| Crystal | Space group | Case | Method | Remark | Result | expt. |
|---|---|---|---|---|---|---|
| K3F2Br | Immm | under uniaxial strain of +4.5% in the [100] direction | SevenNet-0 (machine-learned potential) | without LO-TO splitting | highest-frequency Γ mode without LO–TO splitting 211 1/cm | - |
| CoCuAu8 | Cmmm | - | SOGGA | not the ground state; doubtful | average DOS within approximately ±0.2 eV of the Fermi level 0.704 states/eV per atom | - |
| HfZrO4 | I-4m2 | at 7.5 GPa | MS-B86bl | - | atomic volume 14 A^3/atom | - |
| TaNbMo8 | Cmmm | +2% biaxial strain in the (001) plane | r2SCAN | without LO-TO splitting | highest-frequency Γ mode without LO–TO splitting 260 1/cm | - |
| Co3PtN | Pm-3m | - | PET-OMat-S (machine-learned potential) | without LO-TO splitting | highest-frequency Γ mode without LO–TO splitting 530 1/cm | - |
| PtCd3 | Pmmm | on the lattice of PtAu3 | r2SCAN | - | mean NN distance 2.825 angstrom; mean bond length between the Cd site and its 12 nearest neighbours 2.890 angstrom | - |
| In4Sb3N | P-43m | - | HISS | - | calculated E_gap 0.0 eV | - |
| InSbS3 | C2/m | (100) biaxial strain, ε = +1% | LDA (VWN) | - | calculated E_g (direct) 1.018 eV | - |
| AlB2-type NbB2 | P6/mmm | - | LDA | - | Θ_D (elastic) 901.8 K | Debye temperature = 846 K (polycrystal, calorimetric, low-temperature specific heat) |
| Nb2GeC MAX phase | P63/mmc | - | PBEsol | - | average DOS within approximately ±0.2 eV of the Fermi level 0.386 states/eV per atom | - |
| Ba2SeH2 | I4/mmm | - | BEEF-vdW | without LO-TO splitting | highest-frequency Γ mode without LO–TO splitting 833 1/cm | - |
| Ni3Pd | I4/mmm | - | r2SCAN | - | wavenumber of the lowest-lying optical phonon at the Brillouin zone centre (negative if imaginary) 137.5 1/cm | - |